First-principles data

formula  space group  system  method  remark  result  experimental value
PbCa2  Pnma  (100) surface plane, 11.0 Å thick  HSEsol  -  calculated smallest valence-to-conduction band gap at the same k-point 0.898 eV  bulk PbCa2 (Pnma): band gap = 0.46 eV (temperature dependence of resistivity)
AuLaS2  Pbcm  neutral Cu interstitial (Cu_i), 32 atoms/cell  r2SCAN+D3(BJ)-ATM  doubtful  total spin magnetic moment of the cell 0.000 μ_B; largest atomic spin magnetic moment 0.000 μ_B  -
TaNb5As3P3  Imm2  neutral P-on-As antisite (site 3 of 3), 48-atom cell, from the pure elements  r2SCAN+SOC  doubtful: it includes the strain energy of another functional's geometry  defect formation energy -0.60 eV  -
Ta2O5  Cmmm  neutral Ti interstitial, 28-atom cell, from the pure elements  HSE06 hybrid DFT  doubtful: it includes the strain energy of another functional's geometry  defect formation energy 0.60 eV  -
Zn2HgCdTe4  Amm2  In incorporated on the Hg sublattice (In_Hg), 1 in every 4 substituted  rev-vdW-DF2  doubtful: the cell isn't fully relaxed  calculated HOMO-LUMO energy gap ΔE_HL 0.000 eV  -
NbMnCd2O6  C2  -  DFT (PBEsol)  not the ground state  Hill shear modulus 68.19 GPa; aggregate Young's modulus Y (VRH) 178.3 GPa; highest phonon frequency at q = 0 for the cell used in the calculation 758.2 1/cm; largest atomic spin magnetic moment 3.237 μ_B; VRH Poisson's ratio 0.307; polycrystalline longitudinal sound velocity 6.023 km/s  -
Zn5Pd6Fe  C2/m  (100) surface plane, 6.5 Å thick  HISS  doubtful: it includes the strain energy of another functional's geometry  specific surface energy 1.29 J/m2  -
PbFCl-type EuOCl  -  neutral Li interstitial (Li_i), 24 atoms/cell  HSE06 hybrid DFT  -  total spin magnetic moment of the cell 49 μ_B; largest atomic spin magnetic moment 6.061 μ_B  -
Ba3GeO  Pnma  (100) surface plane, 11.3 Å thick  r2SCAN+rVV10  doubtful: the gap is so narrow that the bands may be crossed or inverted  calculated energy gap 0.12 eV  Ba3GeO (Pnma): optical gap = 0.58 eV (at an unstated temperature, by diffuse reflectance, on a polycrystal)
SnPbO3  C2/c  S incorporated on the O sublattice (S_O) (site 1 of 3), 1 in every 24 substituted  r2SCAN meta-GGA  -  length of lattice vector a 10.18 Å; lattice parameter b 5.762 Å; cell length c 10.18 Å; mean distance between the dopant and its 2 nearest neighbours 2.414 Å; ΔV/V (per-atom volumes) 2.899 %  -
alpha-HgNa  -  (001) surface plane, 5.1 Å thick  r2SCAN+D4  doubtful  work function φ 2.66 eV  -
AlMnGe  I4mm  -  DFT (PBEsol)  -  compression modulus 165 GPa  -
Li4NaNBr2  R-3m  -  r2SCAN+D3(BJ)-ATM  -  V/N 16.1 Å^3/atom  -
Ni2SeS3  P-3m1  2D sheet, layer count 2  r2SCAN+D3(BJ)  -  cleavage energy E_cl 0.57 J/m2  -
PuBr3  Cmcm  -  rVV10+SOC  -  largest atomic spin magnetic moment 4.731 μ_B; max. abs. orbital moment on a single atom 2.939 μ_B  -
Ni7PdGe4  Pm  Fe incorporated on the Ni sublattice (Fe_Ni) (site 2 of 7), 1 in every 14 substituted  vdW-DF  -  electronic density of states near the Fermi level (within about 0.4 eV) 0.506 states/eV per atom  -